antifluorite Li2Se (Fm-3m) | AM05 | enthalpy of formation: -1.23 eV/atom; vs experiment: formation enthalpy = -419.2 kJ/mol, or -1.4482 eV/atom (298.15 K)
B19 MoPt | r²SCAN+D3 | average volume per atom: 14.9 A^3/atom
orthorhombic BiTaO₄ (#52), r²SCAN-relaxed geometry | r²SCAN0 | calculated band gap Eg: 5.50 eV; vs experiment: BiTaO4 (P-1): band gap = 3.06 eV (powder, UV-vis diffuse reflectance)
monoclinic Ti₃O₅(OH)₂ (#12) | DFT-LDA | a: 15.496 Å | lattice parameter b: 3.703 Å | unit cell dimension c: 9.267 Å | lattice parameter β: 98.55 deg
A15 Nb3Al (Pm-3n) | r²SCAN+D3 | average volume per atom: 17.1 A^3/atom
rhombohedral B₆P (#166) | revTPSS | a: 5.971 Å | unit cell dimension c: 11.794 Å; vs experiment: a = 5.992, c = 11.861 Å (rhombohedral, ceramic, hexagonal setting, powder X-ray diffraction)
cubic PrRu₄P₁₂ (#204) | vdW-DF3-opt2 | elastic tensor component C33: 304 GPa | elastic tensor component C44: 103 GPa | elastic tensor component C66: 103 GPa
monoclinic BiVO₂(SeO₃)₂ (#14), r²SCAN-relaxed geometry | r²SCAN0 | calculated minimum direct band gap: 4.59 eV
ureyite (NaCrSi₂O₆) | rVV10 | enthalpy of formation: -2.61 eV/atom
lorandite (TlAsS₂) | PBE+D3 (remark: D3 may have made this false) | a: 6.209 Å | lattice parameter b: 11.404 Å | unit cell dimension c: 12.549 Å | lattice parameter β: 104.63 deg
ZnSnSb2 (I-42d) | revPBE+D3 | enthalpy of formation: 0.08 eV/atom
monoclinic Bi₃FeMo₂O₁₂ (#15) | HSE06 hybrid DFT | average volume per atom: 14.0 A^3/atom
schafarzikite (FeSb₂O₄) | B3LYP | a: 8.862 Å | unit cell dimension c: 6.019 Å; vs experiment: a = 8.61, c = 5.93 Å (schafarzikite)
rock-salt PdH | OFR2 | bulk modulus B: 197 GPa; vs experiment: bulk modulus = 187 GPa (polycrystal, X-ray diffraction in a diamond anvil cell)
diamond-cubic Ge (#227) | BLYP | bulk modulus B: 47 GPa; vs experiment: bulk modulus = 74 GPa (ultrasonic transit times to 6 GPa)
rutile FeF₂, geometry: r2SCAN+U | RPA (remark: from ferromagnetic bcc Fe and F₂ molecules) | enthalpy of formation: -2.41 eV/atom; vs experiment: formation enthalpy = -711.3 kJ/mol (298 K)
linnaeite (Co₃S₄) | BLYP (remark: in its own antiferromagnetic order) | magnetization M: 0.00 Bohr magnetons per atom
TiS3 (P21/m) | PBE0 (remark: the highest of several in any direction) | long-wavelength LO phonon frequency ωLO: 596 cm-1
orthorhombic CsLu₇Se₁₁ (#64) | HSE06 hybrid DFT | calculated minimum direct band gap: 2.49 eV
rhombohedral B₄C, r²SCAN-relaxed geometry | r²SCAN with independent particles and HSE06's gap | ε∞: 7.50
rock-salt MgS | r²SCAN+D4 (remark: without LO-TO splitting) | highest-frequency Γ mode without LO–TO splitting: 244 cm-1; vs experiment: highest zone-centre phonon = 240 cm⁻¹ (infrared spectroscopy)
Ag2Nb(S2)(P2S6) (Pnma), on the r2SCAN structure | G0W0@HSE06 | calculated band gap Eg: 3.16 eV
monoclinic TeCl₄ (#15) | r²SCANh | average volume per atom: 32.2 A^3/atom; vs experiment: volume = 30.23 Å³/atom (diffraction)
tetragonal CuFeS₂ (#122) | HSEsol (remark: the highest polar mode's) | TO phonon wavenumber at the Brillouin zone centre: 370 cm-1